Simulation summary

r2SCAN run on Rb4SnO4 in P-43n finished: volume per atom = 21.8 Å^3/atom; vs experiment: Rb4SnO4 (P-1): volume = 22.45 Å³/atom (293 K, diffraction)
r2SCAN run on Ba2AsF in R-3m finished: net spin moment = 0.00 μB/atom
a model fitted to full electron-phonon transport (PBEsol, on bands fitted to HSE06's) run on Th3P4-type Ti3N4 in I-43d, carriers: electrons finished: (S²σ)_max for electrons = 25 μW/(cm K²)
r²SCAN+rVV10 with independent particles and HSE06's gap, where absorption reaches 1 per μm run on MgSiTe5 in I-4 (remark: by direct transitions alone, 0.09 eV above the indirect gap) finished: photon energy at which the absorption coefficient reaches 1 μm⁻¹ = 1.83 eV
r2SCAN run on Ag3Ti4 in I4/mmm finished: bulk modulus B = 116 GPa
r2SCAN run on Al2Rh3Mg in P4/mmm finished: G = 106 GPa, elastic modulus (E) = 265 GPa
r2SCAN run on PtIr2V3 in P4/mmm finished: degree of current spin polarization (negative when minority-spin dominated) = 0.00 %, lowest plasma frequency ωp along any direction = 4.33 eV, maximum directional plasma frequency ωp,max = 5.43 eV, bulk resistivity times mean free path, ρ0λ = 8.1 10⁻¹⁶ Ω m², (ρλ)_min (best transport axis) = 6.8 10⁻¹⁶ Ω m², resistivity × electron MFP, worst axis = 13.4 10⁻¹⁶ Ω m²
r²SCAN+rVV10 run on KTe2 in Imm2 finished: volume per atom = 37.9 Å^3/atom